First-principles data

Compound & Space group & System & Method & Remark & Result & measured \\
\hline
K$_2$HN$_3$C$_3$O$_3$ & #63 & - & B1WC & - & computed widest gap in the density of states around E$_F$ 5.920 eV; computed occupied-unoccupied gap 5.920 eV & optical gap 4.94 eV (UV absorption cut-off edge) \\
Zn$_3$Mg$_2$Se$_2$Te$_3$ & #160 & (11-20) slab, 8.5 Å thick film & DFT-HSE06 & - & ionization potential (IP) 5.99 eV & - \\
Sn$_2$GeSe$_3$ & #156 & neutral vacant Se site ($\mathrm{Va_{Se}}$) (site 3 of 3), supercell size: 24 atoms & DFT-HSE06 & - & computed occupied-unoccupied gap 0.000 eV & - \\
Zr3Se4 & C2/m & - & DFT-r2SCAN & - & formation energy per atom -1.53 eV/atom & - \\
CsRbPdSe2 & Imm2 & (100) surface, 7.6 Å film & HISS & - & EA 1.86 eV & - \\
SbP & #2 & nanosheet, thickness 1 layer & DFT (LDA) & - & computed band-gap energy 0.00 eV & - \\
BiAs3Se6 & P21/m & (100) surface, 21.9 Å film & DFT-PBEsol & - & surface energy 0.28 J/m2 & - \\
YSc2Hf3Ir6 & Immm & - & DFT (LDA) & doubtful: it includes the strain energy of another functional's geometry & formation energy per atom -0.92 eV/atom & - \\
PtCo$_3$Ti$_4$ & #12 & - & DFT-PBEsol & - & V/N 13.3 Å³ per atom & - \\
Ta2MoN3 & P-6m2 & neutral Mo-on-Ta antisite, 24-atom cell, from the pure elements & PET-OMAD-S (machine-learned potential) & - & formation enthalpy 1.38 eV & - \\
PtPdIr$_2$Ca$_4$N$_4$ & #69 & - & DFT (LDA) & doubtful: it includes the strain energy of another functional's geometry & formation energy per atom -0.97 eV/atom & - \\
ZrTiCN & #99 & H substitutional on C ($\mathrm{H_{C}}$) (next to 5 Ti and 1 Zr), site fraction 1/8 & optPBE-vdW & - & substitution energy 0.84 eV & - \\
CuPdV$_3$ & #107 & (110) slab, 6.4 Å thick film & MACE-MPA-0 (machine-learned potential) & - & surface energy 1.80 J/m2 & - \\
stannite ZnCu$_2$GeSe$_4$ & #121 & Ru substitutional on Cu ($\mathrm{Ru_{Cu}}$), site fraction 1/8 & DFT-PBEsol & doubtful & substitution energy 2.19 eV & - \\
ZnLi$_4$N$_2$ & #12 & - & TASK & - & optical transition energy (median) 6.219 eV & - \\
GaZn$_3$Ba & #107 & neutral Zn self-interstitial ($\mathrm{Zn_{i}}$), supercell size: 25 atoms & DFT-HSE06 & - & mean density of states in a window of roughly ±0.4 eV centred on E$_F$ 0.355 states/eV per atom & - \\